Formula & Space group & System & observed & Method & Remark & Result \\
\hline
ClHgN & P2$_1$/c & at a pressure of 4 GPa & - & DFT-r2SCAN & - & computed lowest direct band-gap energy E$_{dir}$ 1.885 eV \\
Ga7AlN8 & P3m1 & +2% biaxial strain in the (0001) plane & - & MACE-MPA-0 (machine-learned potential) & - & cell volume per atom 11.9 Å³ per atom \\
Ga$_3$InO$_6$ & R3 & +0.75% strain applied along the [0001] axis & In0.5Ga1.5O3 (alloy, monoclinic beta-Ga2O3 type (dominant), C2/m): band gap 4.55 eV (film) & DFT-PBEsol & - & computed E$_g$ 2.13 eV \\
CsRbSn2Cl6 & P4/mmm & at 4 GPa & - & SevenNet-0+D3(BJ) (machine-learned potential) & - & cell volume per atom 29.6 Å³ per atom \\
Al & Fm-3m & - & shear modulus 25 GPa (approximate), Young's modulus 70 GPa (fcc), C11 108 GPa (fcc), C12 60.7 GPa (fcc, single crystal), C44 28.34 GPa (single crystal, 298 K), Poisson's ratio 0.33 (fcc) & EAM (force field) & - & G$_H$ 25.66 GPa; E$_{Hill}$ 69.08 GPa; elastic modulus C$_{11}$ 104.6 GPa; elastic modulus C$_{12}$ 59.95 GPa; elastic modulus C$_{44}$ 28.15 GPa; polycrystalline Poisson's ratio ν (Hill average) 0.346 \\
rock-salt zinc telluride & Fm$\bar{3}$m & - & ZnTe (F-43m): volume 28.22 Å³/atom (diffraction) & DFT (LDA) & - & cell volume per atom 22.6 Å³ per atom \\
HfNbW2O8 & C2/m, monoclinic & - & - & DFT-PBE & - & cell volume per atom 11.9 Å³ per atom \\
lithium nitride hydride & I4$_1$/a & +2% (100) biaxial strain, out-of-plane dimension fixed & - & DFT-PBEsol & - & ΔE vs. the undeformed cell 2.909 meV/atom; mean in-plane stress σ$_∥$ (positive = tensile) 2.365 GPa \\
fcc tantalum metal & - & - & - & DFT (LDA) & - & density of states N(E) averaged over approximately E$_F$ ± 0.2 eV 1.192 states/eV per atom; ⟨v$_F$⟩ 5.886 10⁵ m/s; energy relative to bcc 291.8 meV/atom \\
cubic strontium hafnate & - & - & SrHfO3 (Pnma): band gap 6.1 eV (film, spectroscopic ellipsometry) & HSE06@PBE & - & computed lowest direct band-gap energy E$_{dir}$ 5.871 eV \\
GeBi2Te4 & - & sheet, -1% biaxial strain in its plane & - & DFT-PBE & doubtful & ionization potential 5.19 eV \\
GeS$_2$Sn & R3m & - & - & PET-OMAD-S (machine-learned potential) & - & formation energy from the elements -0.36 eV/atom \\
MoS$_8$W$_3$ & P$\bar{6}$m2 & under biaxial strain of -2.25% in the (0001) plane & Mo0.25W0.75S2 (alloy, P63/mmc): band gap 2.27 eV (1 layer, 300 K, scanning tunnelling spectroscopy) & HSE06@PBE & - & computed E$_g$ 1.36 eV \\
Ge$_3$Hf$_3$N$_{16}$Si$_6$ & P1 & - & - & PET-OMat-S+D3(BJ) (machine-learned potential) & without LO-TO splitting & highest optical phonon frequency at Γ 995 cm^-1 \\
CdSr$_3$ & Fm$\bar{3}$m & - & - & DFT-PBE & - & computed E$_g$ 0.00 eV \\
Ga2NP & P3m1 & -3% biaxial strain in the (0001) plane & - & revTPSS & - & density of states N(E) averaged over approximately E$_F$ ± 0.2 eV 0.095 states/eV per atom \\
HfN$_3$NbTa & Imm2 & +2.4% strain applied along the [001] axis & - & DFT-PBE & - & cell volume per atom 11.3 Å³ per atom \\
Al$_2$SSe & - & two-dimensional structure, constrained to the Ga$_2$SeS lattice & - & DFT (LDA) & - & electron affinity (EA) 4.07 eV \\
I$_2$N$_2$Sr$_2$Ti & I4/mmm & at a pressure of 10 GPa & - & DFT-PBE & - & computed E$_g$ 0.19 eV \\
Al$_7$Cu & C2/m & under biaxial strain of -1.2% in the (001) plane & - & DFT (LDA) & - & density of states N(E) averaged over approximately E$_F$ ± 0.2 eV 0.366 states/eV per atom \\
Cs2SnBrClI4 & I4mm & +1.5% biaxial strain in the (001) plane & - & DFT-r2SCAN & - & CBM effective mass 0.37 m₀ \\
Mg3Zn3P4 & P-43m & - & - & DFT-PBE & - & CBM effective mass 0.33 m₀ \\
WMoSe2Te2 & P-6m2 & - & - & PBE+D3(BJ) & - & CBM effective mass 0.42 m₀ \\
TiS & P-6m2 & +2% uniaxial strain along [0001] & - & DFT-PBEsol & - & mean transverse normal strain -0.585 % \\